Simulation summary

compound  space group  case  functional  remark  result  measured
h-boron nitride  P63/mmc  -  r2SCAN+rVV10  doubtful  orientationally averaged effective hole mass (harmonic average) 1.009 mₑ  -
CuAu-ordered GaAlAs2  P-4m2  -  GFN1-xTB (tight binding)  without LO-TO splitting  highest-frequency Γ mode without LO–TO splitting 328 cm⁻¹  -
KLiNb2S6  R32  -  DFT-PBEsol  -  lattice constant a 6.590 Å; c lattice constant 16.34 Å; density ρ 3.439 g/cm^3; avg. NN distance rNN 2.471 Å  -
Ge5Sn  P2/m  -  DFT-PBEsol  -  DOS within ~0.4 eV of EF 0.075 states/eV per atom  -
ZrMoN2  R-3m  -  DFT-PBEsol  -  mean atomic volume 10.7 Å³/atom  -
CaPtZnGa  R3m  -  DFT-PBEsol  -  computed electronic band gap 0.00 eV  -
CoPdNi  P3m1  (11-20)-plane biaxial strain: +3%, cell clamped out of plane  DFT-PBEsol  -  avg. NN distance rNN 2.500 Å; minimum first-shell coordination distance d_min of Co 2.455 Å; first-shell Co bond distance (max.) 2.696 Å  -
ordered In0.8Ga0.2N  R-3m  -  MACE-MPA-0 (machine-learned potential)  -  lowest optical phonon frequency at Γ (imaginary shown as negative) 45.01 cm⁻¹  -
Ta4Co7Ni  C2/m  -  PET-OMat-S (machine-learned potential)  -  G_Hill 113.3 GPa; VRH-averaged elastic modulus E 289.4 GPa; Poisson's ratio from the Hill-averaged bulk and shear moduli 0.277; aggregate compressional wave velocity VP 5.298 km s⁻¹; polycrystalline transverse sound velocity 2.945 km s⁻¹; Debye temperature derived from elastic moduli 419.0 K  -
CaSe3  Pmm2  -  DFT-PBEsol  -  formation energy from the elements -0.89 eV per atom  -
cubic perovskite yttrium orthoaluminate  Pm-3m  -  WC  -  mean atomic volume 10.0 Å³/atom  YAlO3 (P63/mmc): volume = 12.34 Å³/atom (diffraction)
wurtzite SiGe  P63mc  at 2 GPa  rSCAN  -  computed electronic band gap 0.62 eV  Si0.5Ge0.5 (alloy, amorphous): optical gap = 1.45 eV (film, hydrogenated a-Si,Ge:H, about 50 at.% Ge, glow discharge, Tauc plot)